At the GW (G0W0 from PBE) level, ZrSSe (P3m1) shows a calculated smallest direct gap of 1.969 eV. At the HSE03 level, a sheet of MoSe$_2$ (uniaxial strain ε$_{yy}$ = -1.2%, y in-plane and ⊥ shortest lattice vector) shows a calculated smallest direct gap of 1.956 eV. According to GLLB-SC, SnCdF$_6$ (R$\bar{3}$) (+4.5% (0001) biaxial strain) has a calculated smallest direct gap of 7.174 eV. At the DFT (r2SCAN) level, fluorite CaF$_2$ shows a calculated smallest direct gap of 8.297 eV. When it is measured, the smallest direct gap is 12.1 eV (far-UV reflectance).